Computed values

HSE06 predicts that pyrite PtN2 (+1.6% biaxial strain in the (001) plane, other dimensions held) has a calculated band-gap energy of 2.31 eV. HSE06 predicts that Ag2AuSb4 [C2/m] (+1% biaxial strain in the (001) plane, other dimensions held) has a calculated band-gap energy of 0.00 eV. PBEsol gives tetragonal SrCaPd8Sn4 [I422] a calculated band-gap energy of 0.00 eV. HSE06 gives rhombohedral MgGeO3 [R3] (-2.4% biaxial strain in the (0001) plane) a calculated band-gap energy of 4.93 eV. When unstrained MgGeO3 (Pbca) is measured, the optical gap is 5.68 eV (polycrystal, 295 K, diffuse reflectance). HSE06 gives ilmenite-type ZnSnO3 (+2.25% shear strain between [11-20] and [0001]) a calculated band-gap energy of 3.29 eV. Experimentally, unstrained ZnSnO3 (R-3) has a band gap of 3.7 eV (powder, optical absorption). HSE06 gives tetragonal FePd2Cu [I4/mmm] (spins parallel) a calculated band-gap energy of 0.00 eV. PBEsol gives tetragonal Nb3Cr5C4 [P4mm] (no spin) a calculated band-gap energy of 0.00 eV. HSE06 predicts that PdCo3GeSi3 [R3] (at 20 GPa) has a calculated band-gap energy of 0.00 eV. vdW-DF3-opt1 gives monoclinic PtSeTe [C2/m] a calculated band-gap energy of 0.00 eV. r²SCAN+SOC gives Sc4AuAg2Cd [R-3m] a calculated band-gap energy of 0.00 eV. DD-PBE0 gives monoclinic GaAl2P3 [Cc] (-1% uniaxial strain along [100]) a calculated band-gap energy of 2.10 eV. HISS gives hexagonal TaCoRu [P6_3/mmc] a calculated band-gap energy of 0.00 eV. rMS-RPBEl predicts that tetragonal TaPdAg [I4mm] has a calculated band-gap energy of 0.00 eV. HSE06 gives trigonal LaYCu2Si2 [P-3m1] a calculated band-gap energy of 0.00 eV. LDA predicts that tetragonal MgPd5Al4 [P4/mmm] (-3% biaxial strain in the (100) plane, other dimensions held) has a calculated band-gap energy of 0.00 eV. HSE06 predicts that rhombohedral MgZn6Te7 [R3m] has a calculated band-gap energy of 2.26 eV.